Computed values

formula, space group, system, theory, remark, result, experimental value
Sc2PdSb3, P-4m2, (001) plane strained biaxially by -0.75%, SevenNet-l3i5 (machine-learned potential), doubtful: it relaxed to a cell whose proportions differ from the given one's by over 8%, V/N 22.4 Å3/atom, -
Ga4NP3, P3m1, uniaxially strained by +2% along [1-100], LAK, -, calculated band-gap energy 0.00 eV, -
Na2UO4, Pbam, +4.5% shear strain between [010] and [100], PET-OMat-S+D3(BJ) (machine-learned potential), -, energy relative to the unstrained structure 2.651 meV atom⁻¹; shear stress 1.363 GPa, -
Ag8Cu, C2/m, (100) plane strained biaxially by +4.5%, DFT (PBEsol), -, density of states within about 0.2 eV of the Fermi energy 0.270 states/eV per atom; energy relative to the unstrained structure 33.90 meV atom⁻¹; average in-plane stress (tensile positive) 6.730 GPa, -
NiAs-type PtSn, -, -, DFT (r2SCAN), -, V/N 20.4 Å3/atom, volume = 19.91 Å³/atom (diffraction)
Nb2ReS3Se3, Cm, -, hybrid DFT (HSE06), -, density of states within about 0.2 eV of the Fermi energy 0.290 states/eV per atom, -
TiGa12, Im-3, -, PET-OMat-S (machine-learned potential), -, G_VRH 11.01 GPa; isotropic Young's modulus in the Voigt–Reuss–Hill (VRH) scheme 31.01 GPa; elastic stiffness constant C11 68.51 GPa; elastic stiffness constant C12 49.86 GPa; elastic stiffness constant C44 12.31 GPa; VRH Poisson's ratio 0.408, -
Ta2CrFeRu2, C2/m, -, MACE-MPA-0 (machine-learned potential), -, V/N 14.6 Å3/atom, -
Ta2O5, C2/m, uniaxially strained by +0.8% along [001], GW (G₀W₀@HSE06), -, calculated minimum direct energy gap 5.781 eV, "unstrained Ta2O5 (Amm2): band gap = 4.0 eV (powder, diffuse reflectance)"
LiScTe2, Imm2, -, DFT (r2SCAN), -, ρ 4.922 g/cm3; mean nearest-neighbour distance 2.885 angstrom, -
InGa3N2As2, P3m1, -, hybrid DFT (HSE06), doubtful: it includes the strain energy of another functional's geometry, E_form -0.16 eV/atom, -
Zr5Cu3, P4/mmm, (001) plane strained biaxially by +0.5%, DFT (r2SCAN), -, strain perpendicular to the (001) plane -0.602 %, -
L12 Pt3Ag, Pm-3m, +1% uniaxial strain along [110], PET-OMAD-S (machine-learned potential), -, "energy relative to the unstrained structure 0.812 meV atom⁻¹; uniaxial stress (+ tensile, − compressive) 1.670 GPa", -
Ba3MoSe6, C2/m, -, DFT (PBEsol), -, density of states within about 0.2 eV of the Fermi energy 0.396 states/eV per atom, -
CaPdPO6, P312, -1.2% biaxial strain in the (0001) plane, PET-OMat-S (machine-learned potential), -, energy relative to the unstrained structure 3.473 meV atom⁻¹; average in-plane stress (tensile positive) -3.956 GPa, -
MoF6, P-31m, -, DFT (LDA), -, V/N 11.5 Å3/atom, MoF6 (Pnma): volume = 14.84 Å³/atom (diffraction)